DFT results

niobium(III) nitride (NbN), (10-10) film, t ≈ 10 Å, outermost Nb atoms replaced with Ta | HSE (remark: doubtful: this k-mesh is coarse for a metal) | work function Φ: 4.04 eV
PtSn4-type Sn4Ir(110), 11.3 Å thick film | r²SCAN | work function Φ: 4.25 eV
tetragonal WGeSi(110) (I4mm, no. 107), 13.9 Å thick film | optB86b-vdW | work function Φ: 4.56 eV
orthorhombic Zr2HfN3(010) (Pmmn, no. 59), 6.9 Å thick film | GGA-PBE | work function Φ: 2.19 eV
ThSbTe (P4/nmm), (100) surface, 4.4 Å film | GGA-PBEsol | work function Φ: 4.39 eV
RuAl2 (I4/mmm), (110) surface, 4.5 Å film | GGA-PBE | work function Φ: 4.49 eV
face-centered cubic copper(111), 12.6 Å thick film | PBE+D3 | work function Φ: 4.78 eV [experiment: work function 4.94 eV (fcc, (111) face, photoemission spectral width with He I)]
orthorhombic PtZrGe2(100) (Pmn2_1, no. 31), 6.2 Å thick film | MS2 | work function Φ: 4.43 eV
LiCrSSe (R3m), (11-20) surface, 5.4 Å film | vdW-DF-cx | work function Φ: 4.34 eV
tetragonal Al2CuNi(110) (P4/mmm, no. 123), 8.2 Å thick film | GGA-PBE | work function Φ: 4.67 eV
Ni3Fe2, (100) film, ~7 Å thick ({211} of the parent cubic lattice), outermost Fe replaced by Pd | GGA-PBEsol | work function Φ: 4.82 eV
rhombohedral PbSi9(11-20) (R3m, no. 160), 7.9 Å thick film | GGA-PBE | work function Φ: 4.56 eV
monoclinic Al4Ni3(001) (C2/m, no. 12), 13.5 Å thick film | GGA-PBEsol | work function Φ: 4.46 eV
trigonal zinc silicon diphosphide (ZnSiP2) (P3m1, no. 156), (11-20) surface plane, 5.7 Å thick film | GGA-PBE | work function Φ: 5.42 eV
trigonal Al2InP3 (P3m1, no. 156), sheet, 1-layer slab | rVV10 (remark: doubtful) | work function Φ: 5.55 eV
hexagonal CuCo(10-10) (P6_3/mmc, no. 194), 4.3 Å thick film | GGA-PBEsol | work function Φ: 4.86 eV